Computed values

DFT (PBEsol) run on SrPt4O8 (R-3m) (remark: doubtful: a missing or small moment may come from starting with too little spin, or none) finished: computed band-gap energy = 0.00 eV
HSE06 hybrid DFT run on MnPd2In (Fm-3m), +3% biaxial strain in the (001) plane finished: magnetization M = 1.18 Bohr magnetons per atom
MACE-MPA-0 (machine-learned potential) run on CrTi3C2N2 (P3m1) (remark: without LO-TO splitting) finished: maximum zone-center phonon frequency (no LO-TO splitting) = 581 cm-1
DFT-LDA run on Sr2MgAl3 (Cm) finished: ΔE_f = -0.27 eV/atom
r2SCAN meta-GGA run on TaNbC2 (Cm), cell parameters taken from TaNbN2 finished: density of electronic states g(E) within roughly 0.2 eV on either side of the Fermi level = 0.593 states/eV per atom
DFT (PBEsol) run on In3PAs2 (I-4m2) finished: stiffness matrix element C44 = 37.51 GPa, VRH Poisson's ratio = 0.294, Vickers hardness predicted by an empirical model = 4.247 GPa, longitudinal wave velocity of the polycrystalline aggregate = 4.253 km/s, polycrystalline transverse sound velocity = 2.297 km/s, Debye temperature from elastic constants = 253.6 K
r2SCAN+D4+SOC run on CaAgSb (Pnma), (001) biaxial strain, ε = +1.5% finished: volume = 25.0 A^3/atom; vs measured: unstrained CaAgSb (Pnma): volume 24.75 Å³/atom (diffraction)
r2SCAN+D3(BJ) run on InSeCl7 (P1), at a pressure of 3 GPa finished: computed lowest direct bandgap = 3.136 eV